CoPSe4 [C2/m, #12]
functional: rev-vdW-DF2
formation enthalpy: -0.2 eV per atom

CuPtIr2 [P4/mmm, #123]
functional: HSE
elastic Debye temperature θD: 341.1 K

Ru3WHf2Si3 [Amm2, #38]
functional: GGA-PBEsol
formation enthalpy: -0.7 eV per atom

cubic NbScPb2O6 [Fm-3m, #225]
functional: MS0
hole eff. mass (directional harmonic avg.): 0.470 m₀

C46H54Si2 [P-1]
functional: rVV10
a: 7.934 Å
cell length b: 8.352 Å
lattice constant c: 16.11 Å
crystallographic density Dx: 1.179 g/cm^3
average nearest-neighbor distance: 1.155 Å
shortest Si–neighbor distance in the first coordination shell: 1.838 Å
observed: a = 8.032, b = 8.431, c = 16.362 Å (single crystal, 123 K, single-crystal X-ray diffraction, on the paper's own axes)

C7Cl9N [Fdd2, #43]
functional: M11
theoretical electronic band gap: 9.3 eV

TlY2CsTe4 [P-6m2, #187], (0001) in-plane biaxial strain of +2.4%
functional: AM05
hole eff. mass (directional harmonic avg.): 0.597 m₀

Cs3SbO4 [Imm2, #44]
functional: mBJ
remark: doubtful
hole eff. mass (directional harmonic avg.): 8.117 m₀

KHf2PbO6 [C2/c]
functional: HSE
density of states within about 0.4 eV of the Fermi energy: 0.157 states/eV per atom

BaPbBi2 [Cmcm]
functional: PET-MAD-S 1.6 (machine-learned potential)
formation enthalpy: -0.5 eV per atom

monoclinic benzene (C6H6) [P2_1/c, #14], (001) in-plane biaxial strain of -1.5%
functional: HSE06+D3
theoretical electronic band gap: 5.4 eV

ordered In2.5Ga0.5Te4 [I-4, #82]
functional: r²SCAN
crystallographic density Dx: 5.936 g/cm^3
average nearest-neighbor distance: 2.819 Å
a: 10.16 Å
lattice constant c: 9.023 Å
average distance from the Te site to its first coordination shell: 2.937 Å

Pt3Sn2S5Se5 [P3m1, #156]
functional: rev-vdW-DF2
cell volume per atom: 22 Å³/atom

C16H6S6 [C2/c, #15]
functional: rev-vdW-DF2
theoretical minimum direct band gap: 1.738 eV

C6H14O5 [C2], at 3 GPa
functional: r²SCAN+D3(BJ)
remark: doubtful
electron effective mass m*: 3.22 m₀

SrCaBi6 [Cmmm], Cmmm order
functional: GGA-PBEsol
density of states within about 0.4 eV of the Fermi energy: 0.497 states/eV per atom
energy relative to the P4/mmm ordering: 0.383 meV atom⁻¹

AlNb4Ti5 [P4/mmm, #123]
functional: HSE
remark: doubtful: it relaxed to a cell whose proportions differ from the given one's by over 8%
formation enthalpy: 0.0 eV per atom

Co3CrSb4 [P-3m1, #164], 120° spiral spin structure
functional: GGA-PBEsol
average nearest-neighbor distance: 2.557 Å

SrLaZn2Si2 [P-3m1], +0.75% biaxial strain in the (0001) plane
functional: r²SCAN
a: 4.266 Å
lattice constant c: 8.914 Å
crystallographic density Dx: 4.886 g/cm^3
average nearest-neighbor distance: 2.745 Å
shortest Zn–neighbor distance in the first coordination shell: 2.464 Å
longest Zn–neighbour distance in the first coordination sphere: 2.464 Å

SrPbH2O2ClBr [P3m1], -0.8% uniaxial strain along [11-20]
functional: B1WC
theoretical electronic band gap: 4.1 eV

Pd2Pt2Ba2P3 [I-4m2, #119]
functional: r²SCAN+D3(BJ)-ATM
density of states within about 0.2 eV of the Fermi energy: 0.386 states/eV per atom

Ga2MgGeN4 [Pmm2, #25]
functional: HSE
theoretical electronic band gap: 2.3 eV

AgCuSbO3 [Pc, #7], lattice fixed to that of CuAgBiO3
functional: GGA-PBEsol
remark: doubtful
electron effective mass m*: 2.13 m₀

MoNiO4 [Cmcm, #63], magnetic configuration: parallel
functional: N12
largest single-site spin moment (m_max): 1.494 μB
observed: MoNiO4 (C2/m): ordered moment 1.45 μB (for Ni, 1.5 K, neutron powder diffraction)